DFT results

compound  space group  system  method  remark  result  measured
GaIn2P3  I-4m2, No. 119  -  PBEsol+D3  -  theoretical lowest direct band-gap energy E_dir 0.944 eV  -
FeSi-type RuSi  P213  -0.75% uniaxial strain along [001]  DFT (PBE)  -  strain energy per atom 0.456 meV/atom; uniaxial stress (tension positive) -1.349 GPa  -
wurtzite ZnTe  P6_3mc, No. 186  +1.5% biaxial strain parallel to (0001)  r2SCAN meta-GGA  -  strain energy per atom 4.130 meV/atom; mean in-plane stress σ∥ (positive = tensile) 1.550 GPa  -
NbKH3  Pm-3m, No. 221  +2% biaxial (111) strain at constant perpendicular cell length  DFT (PBEsol)  -  strain energy per atom 3.695 meV/atom; mean in-plane stress σ∥ (positive = tensile) 3.063 GPa  -
Al2GaInN4  P3m1, No. 156  -  DFT (PBE)  without LO-TO splitting  highest-frequency Γ mode without LO–TO splitting 783 cm⁻¹  -
Pt2Si3  P6_3/mmc, No. 194  +0.8% biaxial strain parallel to (0001)  PET-MAD-S 1.6 (machine-learned potential)  -  min. optical phonon freq. at Γ (imag. as negative) 19.26 cm⁻¹  -
AlB2N3  P3m1, No. 156  pressurized to 4 GPa  MS2  -  electronic density of states near the Fermi level (within about 0.4 eV) 0.277 states/eV per atom  -
ordered Cd0.5Zn0.5S  R3m, No. 160  -  Stillinger-Weber (force field)  -  C44 32.27 GPa; isotropic Poisson ratio (VRH) 0.291; polycrystalline longitudinal elastic wave velocity vl 5.365 km s⁻¹; transverse elastic wave velocity in the polycrystal 2.913 km s⁻¹; elastic Debye temperature θD 344.6 K  -
ZnPd2Ti  P4/mmm, No. 123  -  DFT (PBEsol)  -  average volume per atom 14.5 Å³ per atom  -
AgMo2KC2  P-6m2, No. 187  uniaxial strain ∥ [0001]: +1.5%, transverse dimensions constant  DFT (PBE)  -  nearest-neighbor distance averaged over all atoms 2.334 Å; minimum first-shell distance around K 2.936 Å; first-shell K bond distance (max.) 3.156 Å  -
BiSbTe3  -  sheet  DFT (PBE)  -  theoretical E_gap 0.76 eV  -
CuPt-ordered Ga0.5Al0.5As  -  -  HSE06@PBE  -  theoretical lowest direct band-gap energy E_dir 1.324 eV  -
ordered WS1.5Te0.5  Imm2, No. 44  -  DFT (PBE)  doubtful: it includes the strain energy of another functional's geometry  formation energy from the elements -0.64 eV per atom  -
Al10W3NbTi2  P4mm, No. 99  +3% biaxial strain parallel to (110)  PET-OMAD-S (machine-learned potential)  -  average volume per atom 16.0 Å³ per atom  -
SrCl2  P4_2/mnm, No. 136  -  HSE06@PBE  -  theoretical E_gap 6.56 eV  SrCl2 (Fm-3m): band gap 7.5 eV (Cl K and L2)
CdHgS2  P3m1  -1.2% biaxial strain in the (10-10) plane  DFT (PBEsol)  -  lattice constant c 6.669 Å; mass density 6.285 g/cm³; nearest-neighbor distance averaged over all atoms 2.525 Å; minimum first-shell distance around S 2.519 Å; first-shell S bond distance (max.) 2.545 Å; ε⊥ (normal to the (10-10) plane) 1.384 %  -
SnMg4SiO8  P3m1, No. 156  uniaxial strain ∥ [0001]: +1.5%  DFT-LDA  -  conduction-band effective mass 0.41 m_e  -
AlGaIn2S6  R3, No. 146  -  DFT (PBEsol)  -  conduction-band effective mass 0.11 m_e  -
FeMgGe  P-62m, No. 189  -  DFT (PBEsol)  -  mass density 5.592 g/cm³; nearest-neighbor distance averaged over all atoms 2.539 Å; unit-cell parameter a 6.256 Å; lattice constant c 4.015 Å; Mg-site bond length averaged over the 15 nearest neighbours 2.981 Å  -
tapiolite Ta2FeO6  -  ferromagnetic  mBJ  -  largest atomic spin magnetic moment 3.710 μB  Ta2FeO6 (P42/mnm): ordered moment 4.08 μB (for Fe)
ideal beta-cristobalite GeO2  Fd-3m  -  WC  -  average volume per atom 20.9 Å³ per atom  GeO2 (P42/mnm): volume 9.20 Å³/atom (diffraction)
Li5Cl4Br  Immm  at 10 GPa  PBE0@PBE  -  theoretical E_gap 7.99 eV  -
orthorhombic Ca2Ge  -  -  DFT (PBEsol)  -  theoretical lowest direct band-gap energy E_dir 0.196 eV  -
AlGaInP3  P3m1, No. 156  uniaxial strain ∥ [1-100]: -2.25%, transverse dimensions constant  DFT (PBE)  -  min. optical phonon freq. at Γ (imag. as negative) 57.74 cm⁻¹  -